Calculated properties

CuGaSe2 (P63/mmc) was studied in r2SCAN, where its volume equals 22.7 Å³ per atom. As measured, CuGaSe2 (I-42d) has a volume of 21.76 Å³/atom (293 K, diffraction). Within r2SCAN+rVV10, tetragonal RuCuAl (I4mm) is found to have a resistivity times mean free path, ρλ (in the basal plane) of 6.379 10⁻¹⁶ Ω m² and a resistivity times mean free path, ρλ (along c) of 13.26 10⁻¹⁶ Ω m². Within GW (G0W0 from PBEsol), MoP (P-6m2) (+2.4% shear strain between [11-20] and [0001]) is found to have a calculated band gap of 0.00 eV. In the lab, unstrained MoP (P-6m2) shows a band gap of 0 eV (a metal, no gap). tetragonal Zr4MgSn (I422) was studied in PET-OMat-S (machine-learned potential), where its lowest optical phonon at the zone centre (negative if imaginary) equals 12.71 cm⁻¹. YCuS2 (P2/m) was studied in r2SCAN, where its hole mass (harmonic mean over directions) equals 0.563 m_e. rhombohedral Sn2GeSi (R3m) ((0001) in-plane biaxial strain of -3%) was studied in GW (G0W0 from r2SCAN) (remark: doubtful), where its calculated smallest direct gap equals 0.760 eV. Within r2SCAN, Mg5S2Te3 (I-4m2) (+5.4% shear strain between [110] and [001]) (remark: without LO-TO splitting) is found to have a top optical phonon of 329 cm⁻¹. Within r2SCAN+D3(BJ), monoclinic Ga2Se2S (Cm) is found to have a volume of 22.2 Å³ per atom. Within PBEsol, tetragonal Pb4GeS3Se2 (I4mm) (keeping the Pb4SnS3Se2 lattice) (remark: without LO-TO splitting) is found to have a top optical phonon of 239 cm⁻¹. TiRuRhGe (F-43m) (on the lattice of MnRuRhGe) was studied in PBEsol (remark: without LO-TO splitting), where its top optical phonon equals 256 cm⁻¹. trigonal MoTa4NbC6 (P3m1) was studied in PET-MAD-S 1.6 (machine-learned potential) (remark: without LO-TO splitting), where its top optical phonon equals 626 cm⁻¹. trigonal HfNbTiN3 (P312) was studied in PBEsol (remark: without LO-TO splitting), where its top optical phonon equals 593 cm⁻¹. orthorhombic VNbC2 (Pmm2) was studied in r2SCAN (remark: without LO-TO splitting), where its top optical phonon equals 569 cm⁻¹. Within HSE12s, hexagonal Zr3PtAl3Ge2 (P-62m) is found to have a density of states within about 0.2 eV of the Fermi level of 0.600 states/eV per atom. tetragonal LaNbO4 (I41/a) was studied in PBEsol, where its lowest optical phonon at the zone centre (negative if imaginary) equals 78.80 cm⁻¹, its mean electronic relative permittivity equals 4.768, its long-wavelength refractive index (mean over directions) equals 2.183 and its birefringence (extraordinary less ordinary index) equals -0.050. Measurements on LaNbO4 (fergusonite, C2/c) find a refractive index of 2.094 (single crystal, middle principal value). tetragonal MgZr2Ti (P4/mmm) was studied in r2SCAN-L, where its volume equals 21.4 Å³ per atom. Within MACE-MPA-0 (machine-learned potential), orthorhombic CsBa2TaO5 (Immm) is found to have a bulk modulus of 72 GPa. Within PET-OMat-S (machine-learned potential), tetragonal PtAl4Sn (P4/mmm) is found to have a shear modulus (Hill average) of 14.74 GPa, a Young's modulus (Hill average) of 41.58 GPa, an elastic constant C11 of 120.0 GPa, an elastic constant C12 of 55.46 GPa, an elastic constant C13 of 64.75 GPa and an elastic constant C33 of 91.81 GPa. tetragonal FePt3 (I4/mmm) was studied in PBEsol, where its density of states within about 0.2 eV of the Fermi level equals 1.089 states/eV per atom, its mean Fermi velocity equals 2.802 10⁵ m/s, its spin polarisation near the Fermi level equals -6.34 % and its largest spin moment on one atom equals 3.141 μB. When FePt3 (phase not stated) is measured, the ordered moment is 3.3 μB (for Fe). Within PBEsol, triclinic YScHf2Ag2 (P-1) is found to have a density of states within about 0.4 eV of the Fermi level of 0.860 states/eV per atom, a shear modulus (Hill average) of 31.89 GPa, a Young's modulus (Hill average) of 85.25 GPa, a highest zone-centre vibration of the computed cell of 218.3 cm⁻¹, an energy of mixing from ScHfAg and YHfAg in the Cmcm structure of 9.662 meV/atom and a Poisson's ratio (Hill average) of 0.337. monoclinic Cd5SSeTe3 (Cm) was studied in SevenNet-0 (machine-learned potential), where its energy of formation equals -0.53 eV per atom. Within PBEsol, tetragonal SrPbWMoO8 (I-4) is found to have a hole mass (harmonic mean over directions) of 2.072 m_e, a shear modulus (Hill average) of 29.38 GPa, a Young's modulus (Hill average) of 77.70 GPa, an elastic constant C11 of 116.5 GPa and an elastic constant C12 of 66.23 GPa. monoclinic BaNa2HfSe3S (Cm) was studied in BEEF-vdW, where its mean electron mass equals 0.97 electron masses. orthorhombic W2Ru5Ag (Amm2) was studied in r2SCAN, where its density equals 14.19 g/cm³, its mean distance to the nearest neighbour equals 2.674 Å, its lattice constant a equals 4.379 Å, its lattice constant b equals 5.544 Å, its lattice constant c equals 9.456 Å and its mean distance from the Ag site to its 12 nearest neighbours equals 2.739 Å.